| Compound | Symmetry | Method | Volume [Å³/atom] | measured |
|---|---|---|---|---|
| H2P2ZrO6 | No. 164 | SevenNet-l3i5+D3(BJ) (machine-learned potential) | 13 | volume 12.89 Å³/atom (diffraction) |
| lithium cobalt dioxide | No. 59 | r²SCAN | 8 | LiCoO2 (R-3m): volume 8.06 Å³/atom (diffraction) |